Calculations on GeBiSe3 (space group R-3) (on the lattice of SiBiSe3) with evGW@r2SCAN yield a calculated energy band gap of 1.38 eV.
With r²SCAN, we obtain for Co₂YBaO₅ (space group P4/mmm) (FM state) a calculated energy band gap of 0.00 eV.
With HSE06, we obtain for Hf₃Ge₂ (space group P4/mbm) (under an applied pressure of 7.5 GPa) a calculated energy band gap of 0.00 eV. When Hf3Ge2 (P4/mbm) at ambient pressure is measured, the band gap is 0 eV (metallic, no gap).
With r²SCAN, we obtain for MgHf₄C₂As (space group P-6m2) (uniaxially strained by +1.6% along [0001], zero transverse strain) a calculated energy band gap of 0.00 eV.
Calculations on SeO₃ (selenium trioxide) (space group P6₃22) with LDA yield a calculated energy band gap of 0.00 eV.
With MN12-SX, we obtain for cubic tungsten(VI) oxide (under an applied pressure of 10 GPa) a calculated energy band gap of 2.06 eV. When WO3 (P21/c) at ambient pressure is measured, the band gap is 2.68 eV (bulk).
With HSE06, we obtain for Cu₄Ti₃Nb₂ (space group P-3m1) (fixed Nb₂Ti₃Mo₄ cell) a calculated energy band gap of 0.00 eV.
With HSE06, we obtain for Bi₈O₈Te₃S (space group P4/mmm) (remark: doubtful) a calculated energy band gap of 0.28 eV.